DFT results

formula & symmetry & case & theory & volume [Å³ per atom] & measured \\
\hline
BaCaZn$_2$ & R3m, no. 160 & - & vdW-DF-cx & 31.1 & - \\
kyanite (Al$_2$SiO$_5$) & P$\bar{1}$, no. 2 & biaxially strained by -3.6% in the (100) plane & PET-OMat-S+D3(BJ) (machine-learned potential) & 8.8 & unstrained Al2SiO5 (P-1): volume 9.17 Å³/atom (diffraction) \\
HfTiPtS6 & Cm & - & rVV10 & 20.7 & - \\
Fe5Si7 & I4mm & -3% biaxial strain in the (001) plane & PBEsol & 12.1 & - \\